compound, symmetry, system, functional, remark, result, observed
ZrB2 (zirconium diboride), -, "(11-20) thin film, ~9 Å thick, outermost Zr replaced by Hf", WC, -, "near-Fermi-level density of states (DOS, window half-width ≈ 0.2 eV) 0.467 states/eV per atom", -
Cl6Cs2Ta, I4/mmm, -, MS2, "doubtful: the average over energy may be far from the value at the Fermi level itself, and can even change the other way", "near-Fermi-level density of states (DOS, window half-width ≈ 0.4 eV) 0.560 states/eV per atom", -
MgCu2-type SrAl2, Fd-3m, "neutral Sr vacancy, 48-atom cell, Sr-rich", r²SCAN, doubtful, energy of formation 1.9 eV, -
SbScSnTe4, -, "neutral vacancy on the tellurium sublattice (V_Te) (next to 3 Sb) in a sheet, 28-atom supercell", HSE, "doubtful: the step to a band edge, which was taken from another method's bands, may not hold here", calculated max. energy gap near E_F 0.330 eV, -
(010) AlAs3Ga2 surface, Imm2, 6.0 Å thick film, PBE+D3, -, calculated min. direct gap 0.753 eV, -
BaGeMn, P4/nmm, -, rev-vdW-DF2, doubtful: this method may have relaxed the cell to another structure than the given one, "near-Fermi-level density of states (DOS, window half-width ≈ 0.2 eV) 0.840 states/eV per atom; spin polarization around the Fermi energy -34.28 %; maximum site-projected spin moment 2.236 μ_B", "ordered moment 3.7 μB (for Mn, by neutron diffraction)"
ordered Hf0.5Ti0.5Si2, C2/m, -, GGA-PBEsol, -, shortest interatomic distance 2.357 Å, -
ordered SnS1.25Se0.75, Cm, -, GGA-PBEsol, -, lattice parameter a 12.84 Å; b-axis lattice constant 7.422 Å; c-axis lattice parameter 7.474 Å, -
ordered PtSe0.25S1.75, P3m1, -, PET-OMat-S+D3(BJ) (machine-learned potential), without LO-TO splitting, highest optical phonon frequency at Γ 347 cm-1, -
(110) NaCl-type hafnium carbide surface, -, 14.5 Å thick film, GGA-PBE, -, calculated E_g 0.0 eV, -
(010) MgSb2 surface, P21/m, 10.1 Å thick film, GGA-PBEsol, -, mean distance to the closest neighbouring atom 2.857 Å; film thickness t from the outermost nuclear positions 8.380 Å; shortest interatomic distance 2.772 Å, -
B2LuS6Sc, R-3, -, r²SCAN, -, lattice parameter a 6.033 Å; c-axis lattice parameter 19.12 Å, -
NiO2 (nickel dioxide), -, "neutral vacancy on the nickel sublattice (V_Ni) in a sheet, -1.5% in-plane biaxial strain, 36-atom supercell", HSE, -, calculated occupied-unoccupied gap 0.382 eV; net spin magnetisation per cell 4 μ_B; maximum site-projected spin moment 0.613 μ_B, -
ordered GeTe0.25Se0.75, R3m, "substitutional phosphorus impurity at the tellurium site (P_Te), on 1 of 4 sublattice sites", AM05, doubtful: it includes the strain energy of another functional's geometry, substitutional energy 0.3 eV, -
(010) Ge2PdRu surface, Pmn21, 17.4 Å thick film, r²SCAN, -, mean distance to the closest neighbouring atom 2.482 Å; film thickness t from the outermost nuclear positions 16.43 Å; shortest interatomic distance 2.456 Å, -
GeO8SiSn2, Immm, "neutral silicon antisite on the tin site (Si_Sn), 24-atom cell, μ_i = μ_i(pure element)", GGA-PBEsol, -, energy of formation -2.1 eV, -
zinc-blende GaP, F-43m, "Sb substituting for P, 1 in 27", r²SCAN, -, calculated max. energy gap near E_F 1.729 eV; calculated occupied-unoccupied gap 1.729 eV, "undoped GaP (zincblende, F-43m): band gap 2.25 eV (300 K)"
ordered Hf0.75Zr0.25O2, P-4m2, "neutral vacancy on the hafnium sublattice (V_Hf) (site 2 of 2), 48-atom cell, μ_i = μ_i(pure element)", PET-OMat-S (machine-learned potential), -, energy of formation 16.1 eV, -
C5Si4Ta, P3m1, "neutral silicon interstitial (Si_i), 40-atom supercell", GGA-PBEsol, -, "near-Fermi-level density of states (DOS, window half-width ≈ 0.4 eV) 0.205 states/eV per atom", -
Al6As3P2Sb, Cm, -, GGA-PBE, without LO-TO splitting, highest optical phonon frequency at Γ 397 cm-1, -
TiTaSi4, F222, "(110) surface, 4.1 Å film", GGA-PBEsol, doubtful, "near-Fermi-level density of states (DOS, window half-width ≈ 0.2 eV) 0.691 states/eV per atom", -
Cu2InSe4Tl, I-4, "substitutional platinum impurity at the copper site (Pt_Cu) (site 2 of 2), on 1 of 8 sublattice sites", GGA-PBEsol, doubtful: it includes the strain energy of another functional's geometry, substitutional energy 1.2 eV, -
CuInNa2P2, -, "(001) thin film, ≈7-Å-thick layer", GGA-PBE, -, ionization energy 2.3 eV, -
ZrNbN2, P-6m2, "(11-20) surface, 4.6 Å film", GGA-PBE, -, specific surface energy 2.3 J/m2, -